[r2SCAN+rVV10] orthorhombic ZrSeCl (Pmmn, orthorhombic): formation energy = -1.82 eV per atom
[r2SCANh] zinc-blende AlAs (F-43m): volume = 22.8 Å³ per atom [observed: volume 22.67 Å³/atom (diffraction)]
[r2SCAN] half-Heusler TiFeSb: net magnetic moment = 0.33 μB per atom
[HSE06] tetragonal MgHgZn2Se4 (I-42m, tetragonal): theoretical least direct gap = 1.92 eV, theoretical band gap with spin-orbit coupling = 1.78 eV, density = 5.50 g/cm³, energy above competing phases = 16 meV/atom
[r2SCAN] Ag3SnTe3 (P21/c), (100) surface: ionization potential = 5.37 eV
[r2SCAN] ZrTi7Nb8Sb8O48 (P1), (110) surface: surface energy = 0.88 J/m²
[r2SCAN+rVV10] hexagonal CaMgNi3B (P6/mmm, hexagonal): volume = 13.7 Å³ per atom
[r2SCAN] triclinic PtIn31S32 (P1, triclinic): formation energy = -0.66 eV per atom